DFT results

crystal & space group & system & theory & result & measured \\
\hline
HfAg$_{2}$In & #225 & - & HSE & N(E) within ~0.2 eV of E$_{F}$ 0.337 states/eV per atom; ⟨v$_{F}$⟩ 7.364 10⁵ m/s & - \\
Ba$_{2}$ScAlO$_{5}$ & #74 & - & r²SCAN & lowest zone-centre optic mode frequency (negative when imaginary) 89.66 cm⁻¹ & - \\
CsK2Rb2F5 & C2/m & -2% uniaxial strain along [001] & revPBE0 & calculated band gap 8.7 eV & - \\
PS & #15 & at a pressure of 1 GPa & rVV10 & V/N 22 A^3/atom & PS (C2/c) at ambient pressure: volume = 23.57 Å³/atom (diffraction) \\